First-principles data

Task: estimate the PET-OMAD-S (machine-learned potential) result for AlGa2BSb4 (P-42m, #111).
Answer: atomic volume 25.7 Å3/atom

Q: What does SevenNet-l3i5 (machine-learned potential) give for Ga2In2PSb3 (Cm, #8) (at 6 GPa)?
A: The atomic volume is 27.2 Å3/atom.

Q: What does DFT-LDA give for HgBr2 (P3m1)?
A: The atomic volume is 27.9 Å3/atom.
Experiment gives HgBr2 (Cmc21) a volume of 32.73 Å³/atom (diffraction).

Task: estimate the PBEsol+D3 result for AgLi4Cl5 (R-3m, #166).
Answer: atomic volume 16.6 Å3/atom

Q: What does hybrid DFT (HSE06) give for Mg3LiRbO4 (Cm, #8)?
A: The atomic volume is 12.7 Å3/atom.

Q: What does PET-OMat-S (machine-learned potential) give for GaRh2CaGe (I4mm, #107)?
A: The atomic volume is 18.5 Å3/atom.

Task: estimate the DFT (r2SCAN) result for Zn3CaSeTe3 (R3m, #160) (-0.8% biaxial strain in the (0001) plane).
Answer: atomic volume 30.0 Å3/atom

Task: estimate the DFT (PBEsol) result for CoNbGe (P63mc, #186).
Answer: atomic volume 14.2 Å3/atom